Simulation summary

## Be (beryllium) in No. 194
DFT-r2SCAN results
K: 125 GPa
shear modulus G: 168 GPa
Young modulus: 348 GPa
experimental value: bulk modulus = 109 GPa (298 K), shear modulus = 150 GPa (polycrystal), Young's modulus = 310 GPa (wire)

## iridium (111) held at 150 °C under a pressure of 100 Pa
Our DFT code (PBE) results
energy of the most favorable exchange with the second layer: 0.00 eV
O + H activation energy E_a: 1.05 eV
log₁₀(t_clean/s): -0.71

## SrBNCl2 in No. 150
r²SCAN+rVV10 results
magnetization M: 0.0 μB per atom

## BaFeO4 in I41/amd
r²SCAN+U results
magnetization M: 0.0 μB per atom

## ScGe in Cmcm
DFT-r2SCAN results
magnetization M: 0.0 μB per atom

## EuCd2Sb2 in No. 164
r²SCAN+rVV10 results
average volume per atom: 29 Å³/atom

## LuRh2Sb in No. 225, (110) surface plane
DFT-r2SCAN results
surface energy per unit area: 0.9 J m⁻²

## NaLiWO4 in No. 91
DFT-r2SCAN results
ρ: 5.45 g/cm^3
E_compound − E_competing phases: 22 meV/atom
atomisation energy per atom: 5.50 eV/atom

## ThRuP in I41md, (112) surface
RPBE results
RPBE adsorption energy of N: -0.44 eV

## AcIn in No. 221
r²SCAN+rVV10 results
average volume per atom: 34 Å³/atom

## BaRhGe3 in No. 107, (112) surface plane
DFT-PBE results
surface energy per unit area: 0.8 J m⁻²

## Pb2TeI2 in No. 164, (0001) surface plane
r²SCAN+rVV10 results
surface energy per unit area: 0.1 J m⁻²

## rock-salt ZrN in Fm-3m, (100) surface
DFT-r2SCAN results
WF: 2.1 eV
experimental value: ZrN (Fm-3m): work function = 3.9 eV

## RbInCl2F2 in No. 123, (001) surface plane
band alignment (HSE06, as a correction to r²SCAN+rVV10) results
HSE06 limiting barrier height for carriers from InP: 0.91 eV
electron injection barrier from InP at the most stable face (HSE06): 0.91 eV
E_v(InP) − E_v (HSE06, lowest-energy facet): 2.56 eV

## PaIr in Cmcm, (010) surface
DFT-r2SCAN results
WF: 4.0 eV

## Re2P in No. 62
DFT-r2SCAN results
average volume per atom: 14 Å³/atom
experimental value: volume = 13.62 Å³/atom (diffraction)

## ilmenite-type ZnTiO3 in R-3
r²SCAN+rVV10 results
average volume per atom: 10 Å³/atom

## Zn2SbI in P-3m1, (0001) surface
r²SCAN+D4 results
WF: 3.7 eV

## PdAu in No. 51
DFT-r2SCAN results
magnetization M: 0.0 μB per atom

## WP2 (tungsten diphosphide) in No. 12, (20-1) surface plane
DFT-r2SCAN results
surface energy per unit area: 1.1 J m⁻²

## +2% strained Ir3Zn/Os/Ir(111) surface at 210 °C
VASP (RPBE) results
d-band centre position E_d: -1.89 eV
energy of the most favorable exchange with the second layer: 0.01 eV
adsorption energy of CO: -1.68 eV
M–CO stretching frequency of atop CO: 479 1/cm
C–O stretching wavenumber of CO adsorbed at a top site: 2027 1/cm

## TlPb2BrCl6 in No. 11
G₀W₀@r²SCAN results
calculated E_g^G₀W₀: 3.36 eV

## anion-first junction between GaP and underlying Si7Ge held at +1% strain
Our DFT code (r²SCAN) results
remark: positive if it keeps its carrier in the second material
valence band discontinuity: 0.111 eV
conduction band edge discontinuity at the interface: 0.974 eV

## BaSrAl6 in Amm2
DFT-r2SCAN results
average volume per atom: 25 Å³/atom